Computed values

formula  space group  system  method  remark  result  measured
CaMg₅As₄  P3̄m1  -  r2SCAN meta-GGA  -  unit cell dimension a 4.301 Å; c-axis length 13.85 Å; ρ 3.452 g/cm^3; mean nearest-neighbor separation 2.694 Å  -
AlBN₂  Pmc2₁  -  HSE06 hybrid DFT  -  calculated E_gap 5.51 eV  -
NiPtSb₂  P3̄m1  -  DFT (PBEsol)  -  mean atomic volume 18.7 Å³ per atom  -
Cu₂MgGeS₂Te₂  Fmm2  on the lattice of Cu2CdGeS2Te2  SevenNet-l3i5 (machine-learned potential)  without LO-TO splitting  ω_max(Γ) 289 cm^-1  -
ScPt₂Al  P6₃/mmc  on the lattice of ScPt2Sn  WC  -  density of states within about 0.2 eV of the Fermi energy 0.659 states/eV per atom  -
KLi₂As  R3m  -  SCAN  doubtful: it includes the strain energy of another functional's geometry  heat of formation -0.69 eV atom⁻¹  -
Be₃CdSe₂Te₂  C2  -  TM  doubtful  average electron effective mass 0.50 mₑ  -
Nb₃CoAl₃Si₂  P6̄2m  -  HSE12  -  density of states within about 0.2 eV of the Fermi energy 0.241 states/eV per atom  -
Sr3AsBr3  Pm-3m  -  r2SCAN meta-GGA  -  unit cell dimension a 6.254 Å; ρ 3.920 g/cm^3; mean nearest-neighbor separation 3.127 Å  -
cubic Laves phase TaCr₂  -  -  HSE06 hybrid DFT  -  mean atomic volume 13.5 Å³ per atom  TaCr2 (P63/mmc): volume = 14.11 Å³/atom (diffraction)
BaTiS₃ (barium titanium sulfide)  P4mm  -  AM05  -  heat of formation -1.61 eV atom⁻¹  -
Ta₃Zn  Pm3̄n  -  HSEsol  -  calculated E_gap 0.00 eV  -
ZrNi₂Si₂  I4/mmm  +1.5% uniaxial strain along [001]  HSE06 hybrid DFT  -  calculated E_gap 0.00 eV  -
L12-ordered Au₃Cu  -  -4.5% uniaxial strain along [111], other dimensions held  LDA (VWN)  doubtful  density of states within about 0.2 eV of the Fermi energy 0.282 states/eV per atom; mean magnitude of the group velocity on the Fermi surface 8.864 10⁵ m/s  -
MgZrN₂  R3̄m  -  QSGW  -  calculated minimum direct band gap 3.530 eV  -
TiCuGaAl  Pmmm  -  r2SCAN meta-GGA  -  ρ(300 K) 11.8 μΩ cm  -
Rb₂HfCl₆ (rubidium hafnium chloride)  P3̄m1  -  r2SCAN meta-GGA  doubtful  average electron effective mass 1.94 mₑ  -
CuPO₄  I4̄  -  DFT (PBEsol)  -  heat of formation -1.45 eV atom⁻¹  -
B2PSb  R3m  +4.5% biaxial strain in the (0001) plane  DFT (PBEsol)  -  strain energy E_s 53.29 meV/atom; average in-plane stress (tensile positive) 11.90 GPa  -
FeAlGa  Fdd2  -  DFT-LDA  -  mean atomic volume 12.3 Å³ per atom  -
ordered K₁.₅Na₀.₅CuAs  Pm  -  DFT (PBEsol)  -  heat of formation -0.31 eV atom⁻¹  -
Ga₂In₄N₃As₃  Pmm2  -  r2SCAN meta-GGA  -  calculated E_gap 0.00 eV  -
1T-vanadium disulfide  P3̄m1  -  r2SCAN meta-GGA  -  magnetization M 0.33 Bohr magnetons per atom  -
CsNa₂Sc₃Se₆  Cm  -  AM05  doubtful  directionally averaged hole effective mass (harmonic mean) 0.445 mₑ  -
hexagonal graphite (carbon)  -  +1% uniaxial strain along [1-100]  DFT-LDA  without LO-TO splitting  ω_max(Γ) 1603 cm^-1  unstrained C (graphite, P63/mmc): highest zone-centre phonon = 1588 cm⁻¹ (E2u intralayer mode, IR active, infrared reflectance)
CoPt  Pmma  -  TM  not the ground state  magnetization M 0.00 Bohr magnetons per atom  CoPt (L1_0, P4/mmm): saturation moment per atom = 0.95 μB (sample only partially ordered, neutron diffraction)
ordered Hg₀.₅Cd₀.₅S₀.₅Te₀.₅  R3m  -  DFT (PBEsol)  -  VRH shear modulus G 14.00 GPa; aggregate Young's modulus Y (VRH) 38.26 GPa; elastic tensor component C11 69.98 GPa; elastic tensor component C12 36.46 GPa; elastic tensor component C13 34.14 GPa; elastic tensor component C33 80.91 GPa  -
AgIn₄AlSe₈  P4̄2m  -  DFT (PBEsol)  -  bulk modulus K 30 GPa  -
Zr₃Ir₆FeCo₂  C2/m  -  DFT (PBEsol)  not the ground state  heat of formation -0.53 eV atom⁻¹  -
HfNbCN  I4₁md  -  PET-MAD-S 1.6 (machine-learned potential)  without LO-TO splitting  ω_max(Γ) 623 cm^-1  -
ordered Sr₀.₅Ca₀.₅I₀.₇₅Br₁.₂₅  Cm  -  rVV10  -  heat of formation -2.23 eV atom⁻¹  -
matlockite-type BaFCl  P4/nmm  +3.6% shear strain between [001] and [110]  HSE06 hybrid DFT  -  lowest Γ-point phonon frequency excluding acoustic modes (imaginary reported as negative) 79.30 cm^-1  -